{"compound": "Sr3(AsO4)2", "space_group": "R-3m", "method": "r2SCAN", "net magnetization [μB per atom]": 0.0}
{"compound": "RaTa8O14", "space_group": "Pbam", "method": "r2SCAN", "net magnetization [μB per atom]": 0.0}
{"compound": "Sc2Au", "space_group": "Pnma", "method": "r2SCAN", "net magnetization [μB per atom]": 0.0}
{"compound": "Ag3Sn2Ge3P6", "space_group": "I-43m", "method": "r2SCAN", "net magnetization [μB per atom]": 0.0}
{"compound": "Ba2CoGe2O7", "space_group": "P-421m", "method": "r2SCAN+U", "net magnetization [μB per atom]": 0.0, "experimental value": "saturation moment per atom 0.2583 μB (in a saturating field, along c, 0.5 K, pulsed-field magnetization)"}
{"compound": "Sc2Cu5Al5", "space_group": "Pmmm", "method": "r2SCAN", "net magnetization [μB per atom]": 0.0}
{"compound": "Ni8Ru", "space_group": "I4/mmm", "method": "LDA", "net magnetization [μB per atom]": 0.5}
{"compound": "CdGaON", "space_group": "Pca21", "method": "r2SCAN", "net magnetization [μB per atom]": 0.0}
{"compound": "BaIrIn4", "space_group": "Pmma", "method": "rev-vdW-DF2", "net magnetization [μB per atom]": 0.0}
{"compound": "Ba2Bi3", "space_group": "Immm", "method": "r2SCAN", "net magnetization [μB per atom]": 0.0}
{"compound": "La4TaN5", "space_group": "I4", "method": "r2SCAN", "net magnetization [μB per atom]": 0.0}
{"compound": "NiMnV4O12", "space_group": "C2", "method": "r2SCAN+U", "net magnetization [μB per atom]": 0.4}